DFT results

According to BEEF-vdW, tetragonal nickel monoxide (I4/m) (keeping the ZnO lattice) has a magnetic moment of 1.00 Bohr magnetons per atom.
At the GW (G0W0@PBEsol) level, Sr3SnF2 (Cmcm) (at 1 GPa) shows a photon energy at which the absorption coefficient reaches 10 μm⁻¹ of 1.775 eV, a reflectance R at λ = 589 nm of 47.79 %, a refractive index at a wavelength of 589 nm of 3.883, an optical constant k at λ = 589 nm of 2.430, a refractive index at a wavelength of 193 nm of 0.900 and an optical constant k at λ = 193 nm of 1.092.
At the DFT-PBEsol level, tetragonal NdAs₂O₄Cl (P4/mmm) shows a formation energy per atom of -1.78 eV atom⁻¹.
According to TASK, rhombohedral Zn₃Al₂S₅Se (R3) has a theoretical lowest direct bandgap of 3.954 eV.
According to PET-OMat-S (machine-learned potential), MoMnFeZn (F-43m) has an isotropic shear modulus μ (Hill approximation) of 81.17 GPa, a Hill-averaged Young's modulus of 214.9 GPa, a C11 of 265.4 GPa, a C12 of 172.7 GPa, a C44 of 118.1 GPa and a ν (Hill average) of 0.324.
At the DFT-PBEsol level, U3Sb4 (I-43d) shows a volume of 25.6 Å³ per atom. Measurements on it find a volume of 26.87 Å³/atom (diffraction).
At the HSE06+D3 level, In3GaTeSe2S (P2/m) (+2.25% shear strain between [100] and [010]) shows a theoretical energy gap of 1.19 eV.
According to PET-MAD-S 1.6 (machine-learned potential), orthorhombic CaLaAuSSe₂ (Cmcm) has a formation energy per atom of -1.72 eV atom⁻¹.
At the DFT-PBEsol level, rhombohedral YPd₄Cu₂Ga (R3̄m) shows a theoretical energy gap of 0.00 eV.
According to MACE-MPA-0 (machine-learned potential), monoclinic Cu₄FeSi₂S₇ (C2) (remark: not the ground state) has a bulk modulus K of 76 GPa.
At the DFT-r2SCAN level, orthorhombic Ag₃CuSn₂ (Amm2) (remark: doubtful: it includes the strain energy of another functional's geometry) shows a formation energy per atom of 0.13 eV atom⁻¹.
At the vdW-DF3-opt2 level, orthorhombic RbMgAuTe₂ (Cmme) shows a formation energy per atom of -0.72 eV atom⁻¹.
According to r2SCAN+rVV10, orthorhombic Y₂ScAlN₄ (Pmmm) has a hole effective mass (harmonic mean over directions) of 0.362 m_e.
At the DFT-r2SCAN level, cubic Ti₄CuTe₈ (F4̄3m) shows a formation energy per atom of -0.74 eV atom⁻¹.
At the evGW0@r2SCAN level, monoclinic Sc₂In₂P₃F₃ (C2) shows a theoretical lowest direct bandgap of 1.667 eV.
At the vdW-DF-C09 level, rhombohedral Ba₄RhAg₃ (R3̄m) shows a volume of 29.6 Å³ per atom.